{"compound": "tetragonal CoPt", "space_group": "P4/nmm, tetragonal", "method": "PBEsol", "remark": "without LO-TO splitting", "highest zone-center phonon frequency [cm-1]": 264}
{"compound": "TaPt2Se3Te3", "space_group": "Cm", "system": "at 4 GPa", "method": "HSE12s+SOC", "calculated band gap [eV]": 0.0}
{"compound": "monoclinic Ge3La3Ru2", "space_group": "C2/m, monoclinic", "method": "r2SCAN", "formation energy [eV/atom]": -0.7}
{"compound": "triclinic Ba2Cd2Cu2Te5", "space_group": "P1, triclinic", "system": "1.5 GPa", "method": "PBEsol", "calculated band gap [eV]": 0.5}
{"compound": "tetragonal iron digermanide (FeGe2)", "space_group": "I4/mcm, tetragonal", "system": "+0.75% strain applied along the [001] axis", "method": "PBEsol", "calculated band gap [eV]": 0.0, "measured": "unstrained FeGe2 (I4/mcm): band gap 0 eV (metallic, no gap)"}
{"compound": "orthorhombic BaO6SrZr2", "space_group": "Pmma, orthorhombic", "system": "ordered Pmma structure with 33% unlike-atom pairs", "method": "r2SCAN", "formation energy [eV/atom]": -3.6}
{"compound": "orthorhombic Co6NbTi5", "space_group": "Cmmm, orthorhombic", "system": "8 GPa", "method": "PBEsol+DMFT", "largest lasting moment of a d shell in the paramagnet [μB]": 0.510, "largest instantaneous moment of a d shell [μB]": 1.762, "mass enhancement of the quasiparticles": 1.676}
{"compound": "UAsTe", "space_group": "I4/mmm", "method": "r2SCAN", "net magnetic moment [μB/atom]": 0.8, "measured": "saturation moment per atom 0.43 μB (magnetization)"}
{"compound": "monoclinic Cu9Ni", "space_group": "Cm, monoclinic", "method": "MACE-MPA-0 (machine-learned potential)", "volume [Å³/atom]": 12}
{"compound": "monoclinic As5BGa2In2", "space_group": "Cm, monoclinic", "system": "+1% strain applied along the [100] axis", "method": "HSE06", "lattice constant a [Å]": 13.37, "lattice constant b [Å]": 3.973, "lattice constant c [Å]": 9.845, "density [g/cm³]": 5.480, "mean distance to the nearest neighbour [Å]": 2.351, "shortest distance from In to its first shell of neighbours [Å]": 2.574}
{"compound": "orthorhombic Co3Pt5", "space_group": "Cmmm, orthorhombic", "system": "spin polarization neglected", "method": "LDA", "density of states within about 0.4 eV of the Fermi level [states/eV per atom]": 2.043}
{"compound": "cubic Co7Rh", "space_group": "Fm-3m, cubic", "method": "LDA (VWN)", "density of states within about 0.2 eV of the Fermi level [states/eV per atom]": 1.416, "spin polarisation near the Fermi level [%]": -43.18, "largest spin moment on one atom [μB]": 1.787}
{"compound": "PdPtGe", "space_group": "P63mc", "system": "-2.4% biaxial strain in the (0001) plane", "method": "r2SCAN", "strain normal to the (0001) plane [%]": 4.132}
{"compound": "tetragonal Ge2RuTa2", "space_group": "P4/mbm, tetragonal", "system": "fixed Hf2RuGe2 cell", "method": "HSE06", "density of states within about 0.2 eV of the Fermi level [states/eV per atom]": 0.225}
{"compound": "Pb2ScBiO6", "space_group": "Fm-3m", "system": "on the lattice of Ba2ScBiO6", "method": "LAK", "calculated band gap [eV]": 2.2}
{"compound": "orthorhombic PbSn2Te4Zn", "space_group": "Pmm2, orthorhombic", "system": "0.5 GPa", "method": "PBEsol", "volume [Å³/atom]": 29}
{"compound": "CsCl-type InRh", "system": "(001) in-plane biaxial strain of -1.5%", "method": "WC", "volume [Å³/atom]": 16, "measured": "unstrained InRh (Pm-3m): volume 16.32 Å³/atom (diffraction)"}
{"compound": "tetragonal CoGa4Sc5", "space_group": "P4/mmm, tetragonal", "method": "SCAN", "remark": "doubtful: it includes the strain energy of another functional's geometry", "formation energy [eV/atom]": -0.7}
{"compound": "tetragonal CdNa2Se4Si", "space_group": "I-42m, tetragonal", "method": "vdW-DF-C09", "remark": "doubtful: it includes the strain energy of another functional's geometry", "formation energy [eV/atom]": -0.7}
{"compound": "NbCoNi2Al4", "space_group": "P4/mmm", "method": "PBEsol", "density of states within about 0.2 eV of the Fermi level [states/eV per atom]": 0.429, "spin polarisation near the Fermi level [%]": -8.45, "largest spin moment on one atom [μB]": 0.842}
{"compound": "rhombohedral AlIn4P4Sb", "space_group": "R3m, rhombohedral", "method": "PBEsol", "volume [Å³/atom]": 26}
{"compound": "rhombohedral O8Rb2Se2Sn", "space_group": "R-3m, rhombohedral", "method": "OFR2", "formation energy [eV/atom]": -1.2}
{"compound": "BaCdMnO4", "space_group": "Fmm2", "method": "PBEsol", "remark": "doubtful: it relaxed to a cell whose proportions differ from the given one's by over 8%", "net magnetic moment [μB/atom]": 0.0}
{"compound": "tetragonal CoFeMnNi9", "space_group": "P4mm, tetragonal", "method": "PET-OMat-S (machine-learned potential)", "formation energy [eV/atom]": -0.1}
{"compound": "orthorhombic IrMo", "space_group": "Pnma, orthorhombic", "method": "PET-OMAD-S (machine-learned potential)", "formation energy [eV/atom]": -0.3}
{"compound": "tetragonal AgCdMgSc3", "space_group": "I4/mmm, tetragonal", "system": "(110) in-plane biaxial strain of -2%", "method": "PBEsol", "density of states within about 0.4 eV of the Fermi level [states/eV per atom]": 1.013, "energy relative to the unstrained cell [meV/atom]": 4.839, "mean in-plane stress, positive in tension [GPa]": -1.600}
{"compound": "CdInAsTe", "space_group": "R3m", "method": "HSE06", "calculated smallest direct gap [eV]": 0.379, "hole mass (harmonic mean over directions) [m_e]": 0.092}
{"compound": "Hf4AlCN4", "space_group": "I4mm", "system": "on the lattice of Hf4CrCN4", "method": "MS0", "density of states within about 0.2 eV of the Fermi level [states/eV per atom]": 0.194}
{"compound": "trigonal As6BiRb3Se12", "space_group": "P-3, trigonal", "method": "PET-OMat-S (machine-learned potential)", "bulk modulus [GPa]": 11}
{"compound": "monoclinic S8Ta2TiW", "space_group": "P2/m, monoclinic", "method": "LDA", "density of states within about 0.4 eV of the Fermi level [states/eV per atom]": 0.475}
{"compound": "hexagonal Fe3GeSn2", "space_group": "P6/mmm, hexagonal", "system": "parallel (FM) spin order", "method": "r2SCAN", "net magnetic moment [μB/atom]": 1.2}
{"compound": "monoclinic InSb2Se4", "space_group": "Cm, monoclinic", "system": "Cm ordered phase", "method": "MACE-MPA-0 (machine-learned potential)", "remark": "doubtful: it includes the strain energy of another functional's geometry", "formation energy [eV/atom]": -0.3}